Calculated properties

formula & symmetry & case & functional & remark & result & experiment \\
\hline
tetragonal HfGeO4 (hafnium germanate) & P-421m & (100) surface, 9.2-Å-thick slab & rSCAN & - & IP 7.76 eV & - \\
hexagonal CaYS2 & P63/mmc & Zr_{Ca}, 1 of 8 replaced & r2SCAN+SOC & doubtful: it includes the strain energy of another functional's geometry & substitution energy E_sub 1.90 eV & - \\
tetragonal Ir8Al (001) surface & I4/mmm & 5.8-Å-thick slab & PET-OMat-S (machine-learned potential) & - & E_surf 2.64 J m-2 & - \\
tetragonal Y2Pt3AlSi4 & P-4m2 & N_{i} (q = 0), 30 atoms per supercell, pure elements as reference & PET-OMat-S (machine-learned potential) & - & E_form 0.20 eV & - \\
monoclinic NbSe2Br2 & C2/m & two-dimensional crystal, 1L nanosheet & r2SCAN+D3(BJ) & - & me* 0.94 mₑ & - \\
rhombohedral Tl3TaS3Se & R3m & In_{Tl}, 1 of 12 replaced & DD-r2SCANH & - & calculated widest gap in the density of states around EF 3.252 eV; calculated HOMO-LUMO energy gap ΔEHL 3.252 eV & - \\
rhombohedral PtAg2Cu4 (11-20) surface & R3m & 4.1-Å-thick slab & r2SCAN & - & N(E) within ~0.2 eV of EF 0.522 states/eV per atom & - \\
orthorhombic GaAl7N8 & Amm2 & V_{Al} (q = 0) (site 3 of 5), 48-atom supercell & DD-r2SCANH & doubtful: a hybrid seldom loses a moment, so this one has probably kept a false state from its start & calculated widest gap in the density of states around EF 3.189 eV; calculated HOMO-LUMO energy gap ΔEHL 0.000 eV; total spin moment ms of the cell 0.000 μ_B; maximum local spin moment 0.511 μ_B & - \\
tetragonal MgCd5Te6 & P-4m2 & Se_{Te} (site 1 of 3), 1 of 12 replaced & vdW-DF3-opt1 & - & substitution energy E_sub -0.30 eV & - \\
orthorhombic Hf3V3Ag4 & Amm2 & - & r2SCAN & - & formation energy from the elements 0.06 eV/atom & - \\
cubic PtCu2Al (110) surface & F-43m & 6.3-Å-thick slab & SOGGA & - & work function Φ 4.89 eV & - \\
rhombohedral NaSmTe2 & R-3m & - & r2SCAN & doubtful: the cell isn't fully relaxed & average volume per atom 33.4 Å³ per atom & - \\
orthorhombic NaCdAs (001) surface & Pnma & 16.0-Å-thick slab & r2SCAN & - & E_surf 0.52 J m-2 & - \\
InAl7N8 & Cm & neutral In interstitial, 32-atom cell & r2SCAN+D3(BJ)-ATM & - & calculated widest gap in the density of states around EF 1.731 eV; calculated HOMO-LUMO energy gap ΔEHL 0.000 eV & - \\
hexagonal CsCoCl3 (cesium cobalt trichloride) & P63/mmc & - & PBEsol & - & N(E) within ~0.4 eV of EF 0.671 states/eV per atom; spin polarization ratio near the Fermi energy -80.82 %; maximum local spin moment 2.433 μ_B & ordered moment = 3.11 μB (for Co, extrapolated to 0 K, by neutron diffraction, on a single crystal) \\
FeAsTe & P21/c & (100) surface, 11.2 Å film & HSE06 & - & electron affinity 4.21 eV & - \\
orthorhombic Sc6IrCo5 (010) surface & Cmmm & 6.6-Å-thick slab & r2SCAN & doubtful & magnetic moment 0.23 Bohr magnetons per atom & - \\
monoclinic Si4PN3 & C2/m & - & MS-B86bl & doubtful: it includes the strain energy of another functional's geometry & energy relative to the composition-weighted average of SiN and SiP in their Pnnm forms 264.8 meV atom⁻¹ & - \\
rhombohedral In2TeSe & R-3m & V_{Te} (q = 0), 28 atoms per supercell, pure elements as reference & SCAN+rVV10 & doubtful: it includes the strain energy of another functional's geometry & E_form 1.19 eV & - \\
cubic AuInSn (110) surface & F-43m & 11.7-Å-thick slab & HSEsol+SOC & doubtful: it includes the strain energy of another functional's geometry & E_surf 0.71 J m-2 & - \\
AgCuIn2Te4 & I-42m & (100) surface, 15.8 Å film & HSE06 & - & E_surf 0.64 J m-2 & - \\
monoclinic InGaTe3 (010) surface & Cc & 19.2-Å-thick slab & r2SCAN & - & electron affinity 4.26 eV & - \\
rhombohedral Sc6TaO12 & R-3 & - & r2SCAN+rVV10 & - & calculated VBM–CBM gap 0.00 eV & - \\
orthorhombic SrPdNiGa5 (010) surface & Imm2 & 10.7-Å-thick slab & r2SCAN & - & mean distance to the closest neighbouring atom 2.514 Å; slab thickness between the outermost nuclei 9.650 Å; separation of the closest pair of atoms 2.256 Å & - \\
cubic TiW3 (110) surface & Fm-3m & 11.1-Å-thick slab & PBEsol & - & work function Φ 4.78 eV & - \\
tetragonal PtPd2Al & I4/mcm & - & PBEsol & - & N(E) within ~0.4 eV of EF 0.587 states/eV per atom & - \\
InAl2BP4 & C2 & Ga substituting for B, 1 in 6 & r2SCAN & - & lattice parameter a 7.694 Å; lattice parameter b 10.81 Å; cell length c 3.808 Å; average distance from the dopant site to its 4 nearest neighbors 2.451 Å; change in cell volume per atom 1.728 % & - \\
orthorhombic CaCo2As2 & Cmme & Sr_{Ca}, 1 of 6 replaced & r2SCAN & - & N(E) within ~0.4 eV of EF 0.657 states/eV per atom; spin polarization ratio near the Fermi energy -7.50 %; total spin moment ms of the cell 4.509 μ_B; maximum local spin moment 0.950 μ_B & - \\
tetragonal BaMg4Ge3 & P4/mmm & V_{Ge} (q = 0) (5-fold site), 32-atom supercell & r2SCAN & - & mean radial displacement of the defect's first coordination shell (positive outward) 0.000 Å; max. displacement of host atoms 0.075 Å & - \\
CrNi4 & I4/m & - & PBEsol & - & N(E) within ~0.2 eV of EF 1.258 states/eV per atom & - \\
Ta4AlB10 & P6/mmm & Ti substituting for Ta (site 1 of 2), 6.25% Ti & PBEsol & - & N(E) within ~0.4 eV of EF 0.250 states/eV per atom & - \\
triclinic Ta8PdPt & P-1 & - & PBEsol & - & calculated VBM–CBM gap 0.00 eV & - \\